{"formula": "NiGaF6", "sg": "R-3", "xc": "WC", "magnetic moment [Bohr magnetons per atom]": 0.12}
{"formula": "Nb2WSi6", "sg": "C222", "case": "constrained to the V2WSi6 lattice", "xc": "r²SCAN", "electronic DOS in a window of about ±0.2 eV centered on the Fermi energy [states/eV per atom]": 0.285}
{"formula": "Ti2NiAl3", "sg": "P3m1", "xc": "r²SCAN", "heat of formation [eV per atom]": -0.20}
{"formula": "B3As2Sb", "sg": "P3m1", "xc": "GGA-PBEsol", "heat of formation [eV per atom]": 0.17}
{"formula": "CaZn2Ge2", "sg": "C2/m", "case": "on the lattice of SrZn2Ge2", "xc": "GGA-PBEsol", "calculated bandgap [eV]": 0.00}
{"formula": "ZnCN2", "sg": "R-3m", "xc": "PET-OMAD-S (machine-learned potential)", "compression modulus [GPa]": 118}
{"formula": "TaNbMo6", "sg": "P4/mmm", "case": "+1% biaxial strain in the (100) plane", "xc": "PET-MAD-S 1.6 (machine-learned potential)", "energy relative to the unstrained structure [meV per atom]": 3.067, "mean in-plane stress (negative in compression) [GPa]": 2.892}
{"formula": "wurtzite-derived Mg2PN3", "case": "+2% (100) biaxial strain", "xc": "DD-r2SCANH", "calculated bandgap [eV]": 5.86, "experimental value": "unstrained Mg2PN3 (Cmc21): optical gap = 5.0 eV (at an unstated temperature, by diffuse reflectance spectroscopy)"}